## Y5ScRu6 (Immm)
r2SCAN results
V/N: 18.9 Å^3/atom

## Au6ZnBi (P4/mmm, no. 123)
r2SCAN results
V/N: 18.6 Å^3/atom

## C3H12BiCl3N6S3 (Cc, no. 9)
r2SCAN+rVV10 results
V/N: 13.3 Å^3/atom
measured: volume 14.00 Å³/atom (301 K, diffraction)

## Ba2PtUS6 (I4/m)
r2SCAN+rVV10 results
V/N: 24.8 Å^3/atom

## ErRuGa3 (Pm-3m, no. 221)
r2SCAN results
V/N: 17.0 Å^3/atom

## AgSc2InTe4 (Cmcm, no. 63)
r2SCAN+rVV10 results
V/N: 28.4 Å^3/atom

## Ba3Zn4Sn4 (Immm, no. 71)
r2SCAN results
V/N: 28.9 Å^3/atom

## NiB (P2_12_12_1, no. 19)
r2SCAN results
V/N: 7.8 Å^3/atom
measured: NiB (Cmcm): volume 8.02 Å³/atom (diffraction)